Simulation summary

Within revTPSS, Co6NbTi (P-6m2) (+1.5% shear strain between [0001] and [1-100]) is found to have a DOS within ~0.2 eV of EF of 0.938 states/eV per atom and a largest local spin magnetic moment μ_spin of 0.001 μ_B.
Heusler InMnNi2 (-2.4% biaxial strain in the (001) plane) was studied in PW91, where its net magnetic moment μ equals 1.09 μB per atom. When unstrained InMnNi2 (Fm-3m) is measured, the saturation moment per atom is 1.1 μB (powder, ground-state spontaneous magnetisation).